Crystal	Symmetry	System	Method	Result	experiment
orthorhombic Sc<sub>10</sub>Bi<sub>5</sub>Sb<sub>3</sub>Te<sub>2</sub>	Amm2	-	r2SCAN	unit cell dimension a 5.951 Å; unit cell dimension b 5.952 Å; unit cell dimension c 29.76 Å; density ρ 6.662 g/cc; average nearest-neighbour interatomic distance 2.952 Å	-
tetragonal NpNi<sub>2</sub>Ge<sub>2</sub>	P4/mmm	uniaxial strain ε = +1% along [001]	PBEsol	unit cell dimension a 3.954 Å; average nearest-neighbour interatomic distance 2.477 Å; distance from Ni to its farthest first-shell neighbor 2.331 Å	-
monoclinic WInOBr<sub>4</sub>	C2/m	-	r2SCAN+rVV10	unit cell dimension a 12.92 Å; unit cell dimension b 3.787 Å; unit cell dimension c 7.680 Å; density ρ 5.894 g/cc; average nearest-neighbour interatomic distance 2.446 Å; conventional unit-cell parameter β 108.1 °	-
trigonal V<sub>2</sub>Sn<sub>3</sub>Se<sub>10</sub>	P-3m1	external pressure of 2 GPa	r2SCAN+D3(BJ)	unit cell dimension a 3.681 Å; unit cell dimension c 28.93 Å; density ρ 6.105 g/cc; average nearest-neighbour interatomic distance 2.615 Å; shortest V–X distance (X in the first shell) 2.537 Å; distance from V to its farthest first-shell neighbor 2.539 Å	-
rhombohedral Si<sub>9</sub>C<sub>7</sub>	R3m	-	r2SCAN+rVV10	unit cell dimension a 2.822 Å; unit cell dimension c 79.46 Å; density ρ 3.061 g/cc; average nearest-neighbour interatomic distance 1.880 Å; shortest Si–X distance (X in the first shell) 1.772 Å; distance from Si to its farthest first-shell neighbor 3.044 Å	-
rhombohedral Mn<sub>2</sub>Ni<sub>3</sub>	R-3m	-	PBEsol	unit cell dimension a 2.439 Å; unit cell dimension c 30.01 Å; density ρ 9.211 g/cc; average nearest-neighbour interatomic distance 2.417 Å; shortest Mn–X distance (X in the first shell) 2.383 Å; distance from Mn to its farthest first-shell neighbor 2.461 Å	-
CuInTe2	I-42d	-	r2SCAN	unit cell dimension a 6.233 Å; unit cell dimension c 12.48 Å; density ρ 5.938 g/cc; average nearest-neighbour interatomic distance 2.645 Å; minimum distance from Cu to any other atom 2.585 Å	a = 6.179, c = 12.36 Å, density = 6.1 g/cm³ (chalcopyrite)
tetragonal Li<sub>5</sub>PSe	P4/mmm	-	PBEsol	unit cell dimension a 4.130 Å; unit cell dimension c 6.109 Å; density ρ 2.305 g/cc; average nearest-neighbour interatomic distance 2.552 Å	-
orthorhombic Cr<sub>3</sub>Fe	Cmcm	(001) plane strained biaxially by -2.4%	r2SCAN	unit cell dimension a 5.490 Å; unit cell dimension b 7.834 Å; unit cell dimension c 4.077 Å; density ρ 8.023 g/cc; average nearest-neighbour interatomic distance 2.381 Å; shortest Fe–X distance (X in the first shell) 2.378 Å	-
monoclinic C<sub>4</sub>HN<sub>5</sub>	P2<sub>1</sub>/c	(010) plane strained biaxially by +1.6%	r2SCAN+D3(BJ)	unit cell dimension a 6.077 Å; unit cell dimension b 10.73 Å; unit cell dimension c 7.634 Å; density ρ 1.594 g/cc; average nearest-neighbour interatomic distance 1.196 Å; shortest N–X distance (X in the first shell) 1.022 Å	C4HN5 (P21/c): a = 6.016, b = 11.217, c = 7.562 Å (single crystal, 200 K, single-crystal X-ray diffraction, on the paper's own axes)
tetragonal Ca<sub>4</sub>Ti<sub>3</sub>O<sub>10</sub>	I4/mmm	external pressure of 20 GPa	HSE06	unit cell dimension a 3.724 Å; unit cell dimension c 26.31 Å; density ρ 4.223 g/cc; average nearest-neighbour interatomic distance 1.988 Å; shortest Ti–X distance (X in the first shell) 1.862 Å; distance from Ti to its farthest first-shell neighbor 1.907 Å	-
monoclinic Mn<sub>2</sub>VO<sub>5</sub>	C2/c	-	PBE+U	unit cell dimension a 10.06 Å; unit cell dimension b 5.226 Å; unit cell dimension c 7.286 Å; conventional unit-cell parameter β 113.6 °	-